With PBE+D3(BJ), we obtain for SnPt2Te6 (P-3m1, No. 164) a V/N of 26.0 Å3/atom. With PBE+U, we obtain for Co3Mn2RuO8 (C2/m) a V/N of 11.2 Å3/atom. With PET-OMat-S (machine-learned potential), we obtain for ordered Sn0.5Ge0.25Si0.25 (Pmm2, No. 25) (+1% equibiaxial strain in (001)) a V/N of 29.2 Å3/atom. Calculations on CuCl (I41/amd, No. 141) (uniaxial strain ε = +0.8% along [100]) with GGA-PBEsol yield a V/N of 20.3 Å3/atom. Experiment gives unstrained CuCl (P63mc) a volume of 21.25 Å³/atom (diffraction).